Mg4IrPtAl2 (P-6m2, hexagonal), under biaxial strain of -1% in the (0001) plane by PET-OMAD-S (machine-learned potential) → volume per atom 17.2 Å³ per atom
CsCl-type BaO by revTPSS → hole effective mass (harmonic mean over directions) 0.863 m₀
Li4Sr4Bi3Sb (I4mm, tetragonal) by PET-OMAD-S (machine-learned potential) → volume per atom 28.1 Å³ per atom
Hf5Zn3 (P4/mmm, tetragonal), under biaxial strain of -2% in the (001) plane by MACE-MPA-0 (machine-learned potential) → elastic strain energy 2.482 meV/atom, ⟨σ_∥⟩ (tension positive) -1.053 GPa
SrCaAu2In8 (Pmm2) by optB88-vdW → average DOS within approximately ±0.4 eV of the Fermi level 0.427 states/eV per atom
LaCr12 (I4/mmm) by r2SCAN meta-GGA → volume per atom 13.3 Å³ per atom
Ba3AsClBr2 (P4/mmm) by DFT (PBEsol) → Debye temperature (elastic) 192.2 K
Ba2LaAcO4Br2 (Amm2, orthorhombic) by DFT (PBEsol) → strong optical absorption onset E_onset at 10 μm⁻¹ 4.593 eV, optical reflectivity at a wavelength of 589 nm 13.68 %, n(589 nm) 2.174, k at 589 nm 0.000, n(193 nm) 2.540, k at 193 nm 1.236
Hf4TlGaN2 (P-6m2) by MS1 (remark: doubtful: it includes the strain energy of another functional's geometry) → E_form -1.06 eV per atom
B2 TaMo by r2SCAN meta-GGA (remark: without LO-TO splitting) → top zone-centre optical mode 228 cm^-1
Fe3CoPtNi (P4mm, tetragonal) by DFT (PBEsol) → net spin moment 1.84 μ_B/atom
CaAgSb (Pnma, orthorhombic), +1.5% biaxial strain parallel to (001), zero out-of-plane strain by r2SCAN meta-GGA → strong optical absorption onset E_onset at 10 μm⁻¹ 1.570 eV, optical reflectivity at a wavelength of 589 nm 45.19 %, n(589 nm) 4.569, k at 589 nm 1.526, n(193 nm) 1.322, k at 193 nm 1.713
Hf4NbS8Te2 (P3m1, trigonal), uniaxial strain ∥ [11-20]: +1% by HSE06 hybrid DFT → calculated band gap E_g 0.00 eV
MgPtF6 (P-31c, trigonal) by HSE06 hybrid DFT (remark: doubtful: it includes the strain energy of another functional's geometry) → E_form -2.31 eV per atom
TiCo4Al3 (I4/mmm, tetragonal), 9 GPa by DFT (PBEsol) → volume per atom 11.1 Å³ per atom
YNi2Ga (P6_3/mmc, hexagonal), under biaxial strain of -1.5% in the (0001) plane by PET-OMat-S (machine-learned potential) → volume per atom 16.1 Å³ per atom
Pb4CdSe5 (Immm, orthorhombic) by DFT (PBEsol) → E_form -0.51 eV per atom
Hf2Sc4CuAu (Pmmm), +1.5% shear strain between [010] and [001] by r2SCAN meta-GGA → average nearest-neighbor distance 2.944 Å, minimum distance from Au to its nearest neighbors 2.885 Å, longest center-to-vertex distance in the Au coordination polyhedron 3.203 Å
BaSrYVO6 (I-4, tetragonal), at the lattice parameters of BaSrYTaO6 by HSE06 hybrid DFT (remark: doubtful: two programs disagree under PBEsol) → conduction-band effective mass 1.05 m₀
Mn4Co2GaSi (P-4m2, tetragonal), under biaxial strain of +2.4% in the (001) plane by PBEsol+DMFT → largest lasting magnetic moment of any d shell in the paramagnetic regime 2.730 Bohr magnetons, largest instantaneous d-shell moment m_inst 3.080 Bohr magnetons
Pb2GaNbO6 (Fm-3m, cubic) by DFT-LDA (remark: doubtful: it includes the strain energy of another functional's geometry) → E_form -2.21 eV per atom
alpha-N (Pa-3, cubic), uniaxial strain ∥ [110]: -2.4% by TASK → calculated band gap E_g 8.46 eV; vs observed: N2 (Pa-3): optical gap 8.5 eV (film, 6 K, VUV absorption)
Sn2SeS3 (Pmc2_1, orthorhombic), at the lattice parameters of Pb2SeS3 by r2SCAN meta-GGA → average DOS within approximately ±0.4 eV of the Fermi level 0.047 states/eV per atom
Ti6O (P-31m, trigonal), uniaxial strain ∥ [0001]: +2% by r2SCAN meta-GGA → lattice constant a 5.081 Å, unit-cell edge length c 4.822 Å, volumetric mass density 4.670 g cm⁻³, average nearest-neighbor distance 2.097 Å, minimum distance from Ti to its nearest neighbors 2.097 Å, longest center-to-vertex distance in the Ti coordination polyhedron 2.097 Å; vs observed: unstrained Ti6O (P-31m): a = 5.13, c = 4.74 Å (diffraction)
Na2NiPbO4 (P2/m, monoclinic) by DFT-LDA (remark: doubtful: it includes the strain energy of another functional's geometry) → E_form -1.47 eV per atom
anticotunnite Li2O, uniaxial strain ∥ [001]: -0.75% by r2SCAN meta-GGA → hole effective mass (harmonic mean over directions) 1.567 m₀
TaRuPt4 (F-43m, cubic) by DFT (PBEsol) → lowest zone-centre optic mode frequency (negative when imaginary) -72.70 cm^-1
Rh5GaAs (P4/mmm, tetragonal) by PET-OMat-S (machine-learned potential) → bulk modulus 195 GPa
Li4CuCl5 (R3m, rhombohedral) by MACE-MPA-0 (machine-learned potential) → bulk modulus 25 GPa
Sc3Sn (Pm-3m, cubic) by HSEsol → volume per atom 22.4 Å³ per atom
Fe2IrZn (Cmmm, orthorhombic), ferromagnetic alignment by DFT-LDA → average DOS within approximately ±0.4 eV of the Fermi level 1.014 states/eV per atom, spin polarisation in the vicinity of the Fermi level -23.32 %, largest on-site spin moment 2.112 Bohr magnetons
USb2 (Pnma) by DFT (PBEsol) → average DOS within approximately ±0.4 eV of the Fermi level 2.266 states/eV per atom, spin polarisation in the vicinity of the Fermi level 82.83 %, Hill shear modulus 39.00 GPa, Hill-averaged Young's modulus 100.5 GPa, largest on-site spin moment 1.955 Bohr magnetons, Poisson's ratio (Hill) 0.289; vs observed: USb2 (P4/nmm): ordered moment 1.9 μB (single crystal, for U, elastic neutron scattering)